First-principles data

LaYSc$_2$O$_6$ (P4/mmm)
functional: LAK
remark: doubtful: it includes the strain energy of another functional's geometry
E$_{form}$: -3.56 eV/atom

NiAuSn$_8$ (C222)
functional: LAK
remark: doubtful: it includes the strain energy of another functional's geometry
E$_{form}$: 0.21 eV/atom

WS$_2$ (P6$_3$/mmc), +2.4% biaxial strain parallel to (0001)
functional: LDA
computed min. direct gap: 1.515 eV
measured: unstrained WS2 (P63/mmc): smallest direct gap = 1.97 eV (spectroscopic ellipsometry)

Zn$_3$SO$_2$ (Cmc2$_1$), (001) in-plane biaxial strain of +1.5%, no out-of-plane cell relaxation
functional: HSE06@PBE
remark: doubtful: the step to a band edge, which was taken from another method's bands, may not hold here
computed band gap: 2.54 eV

antifluorite Mg$_2$Pb, under uniaxial strain of -3% in the [001] direction
functional: PBEsol
mean atomic volume: 26.2 Å3/atom
measured: unstrained Mg2Pb (Fm-3m): volume = 26.38 Å³/atom (293 K, diffraction)

GaS (R-3m), -3% strain along [1-100], no Poisson relaxation
functional: PBE+D3(BJ)
remark: without LO-TO splitting
highest Γ-point phonon frequency: 379 1/cm
measured: GaS (3R rhombohedral R-3m): highest zone-centre phonon = 362 cm⁻¹ (film, Raman)

chalcopyrite MgSiN$_2$ (I-42d), -3.6% biaxial strain parallel to (001)
functional: PBEsol
mean atomic volume: 10.4 Å3/atom

BaTaPO2 (P4/mmm)
functional: r2SCAN
C$_{33}$: 273.2 GPa
C$_{44}$: 63.51 GPa
ν$_{VRH}$: 0.249
polycrystalline longitudinal sound velocity: 5.928 km/s
aggregate shear-wave velocity V$_S$: 3.425 km/s
Debye temperature from elastic constants: 438.6 K

Fe15Co (Pm-3m), +1% uniaxial strain along [001]
functional: PBEsol
theoretical density: 8.476 g/cc
average distance from each atom to its closest neighbor: 2.424 Å
minimum distance from Fe to its nearest neighbors: 2.422 Å
d$_{max}$ from Fe to its first coordination shell: 2.428 Å
mean transverse normal strain: -0.334 %

ThPd (Pnma), +1.5% biaxial strain in the (001) plane
functional: SevenNet-0 (machine-learned potential)
energy difference ΔE with respect to the unstrained lattice: 1.074 meV per atom
mean in-plane normal stress in the tension-positive convention: 0.444 GPa

rock-salt InAs (Fm-3m)
functional: SCAN
density of states within about 0.2 eV of the Fermi energy: 0.532 states/eV per atom
mean carrier speed at the Fermi energy: 8.555 10⁵ m/s

YScBN$_3$ (C2/m)
functional: PET-MAD-S 1.6 (machine-learned potential)
frequency of the lowest Γ-point optical mode (negative values denote imaginary frequencies): -833.2 1/cm

NaCuMgTe2 (P-4m2)
functional: SCAN
computed min. direct gap: 1.434 eV

SrNiPt (Imma)
functional: PBEsol
E$_{form}$: -0.47 eV/atom

Ga$_3$AlP$_2$As$_2$ (Amm2), under uniaxial strain of -2.4% in the [010] direction
functional: r2SCAN
computed min. direct gap: 1.386 eV

LiNbO$_3$ (Pna2$_1$), -1.2% biaxial strain parallel to (001)
functional: PBEsol
energy difference ΔE with respect to the unstrained lattice: 2.738 meV per atom
mean in-plane normal stress in the tension-positive convention: -3.035 GPa

Hf2RuNi (P4/mmm), -1% biaxial strain in the (001) plane
functional: PBEsol
mean atomic volume: 15.9 Å3/atom

TiPtSe$_4$, isolated sheet, at the lattice parameters of SnPtSe$_4$
functional: PBEsol
IP: 5.65 eV

α-WC, [1-100], [11-20] shear strain component = +1.2%
functional: r2SCAN
average distance from each atom to its closest neighbor: 2.195 Å
minimum distance from W to its nearest neighbors: 2.195 Å
d$_{max}$ from W to its first coordination shell: 2.204 Å

AgScNb₂O₇ (I4̄m2, tetragonal), under an applied pressure of 2.5 GPa
functional: PBEsol
computed min. direct gap: 0.414 eV

GaBP2 (P3m1)
functional: PET-MAD-S 1.6 (machine-learned potential)
remark: without LO-TO splitting
highest Γ-point phonon frequency: 715 1/cm

PtIr2Al6 (Pmmm), +0.5% biaxial strain in the (001) plane
functional: PBEsol
d$_{max}$ from Pt to its first coordination shell: 2.819 Å
perpendicular strain ε$_⊥$ along the (001) normal: -0.244 %

SnGe$_3$Si$_2$N$_8$ (Pm), [001], [010] shear strain component = +4.5%
functional: HSE06@PBE
computed min. direct gap: 3.468 eV

In$_2$Sb$_2$Se$_3$Te$_3$ (Imm2), under uniaxial strain of -2% in the [001] direction
functional: r2SCAN
mean atomic volume: 28.3 Å3/atom

Hf3CN2 (P6322), +2.4% biaxial strain in the (0001) plane, other dimensions held
functional: r2SCAN
average distance from each atom to its closest neighbor: 2.315 Å
minimum distance from C to its nearest neighbors: 2.314 Å
d$_{max}$ from C to its first coordination shell: 2.314 Å

rock-salt RbBr (Fm-3m), under uniaxial strain of -2% in the [001] direction
functional: PET-OMAD-S (machine-learned potential)
mean atomic volume: 39.5 Å3/atom
measured: unstrained RbBr (Fm-3m): volume = 40.65 Å³/atom (diffraction)

AgCu$_5$Sn$_2$ (Pm), (100) in-plane biaxial strain of +3%, no out-of-plane cell relaxation
functional: PBEsol
average distance from each atom to its closest neighbor: 2.652 Å
minimum distance from Sn to its nearest neighbors: 2.694 Å
d$_{max}$ from Sn to its first coordination shell: 3.099 Å

ZrTiTaN$_3$ (P-3m1), P-3m1-type order, 33% pairs of dissimilar atoms
functional: PBE
remark: doubtful: it includes the strain energy of another functional's geometry
total energy with respect to the P3m1-ordered phase: -0.254 meV per atom

rutile SnO2 (P42/mnm), -1.2% biaxial strain in the (110) plane
functional: PBEsol
remark: without LO-TO splitting
highest Γ-point phonon frequency: 759 1/cm
measured: unstrained SnO2 (rutile, P42/mnm): highest zone-centre phonon = 782 cm⁻¹ (single crystal, B2g, Raman active)

CdPbSe2 (R-3m)
functional: MACE-MPA-0 (machine-learned potential)
bulk modulus: 49 GPa

As$_2$Se$_3$, isolated sheet, in-plane ε$_{xx}$ = ε$_{yy}$ = +2.4%
functional: r2SCAN
remark: doubtful: it relaxed to a cell whose proportions differ from the given one's by over 8%
IP: 5.87 eV

CaH$_2$O$_2$, isolated sheet, in-plane ε$_{xx}$ = ε$_{yy}$ = +3%
functional: PBE
conduction band minimum below the vacuum level: 1.27 eV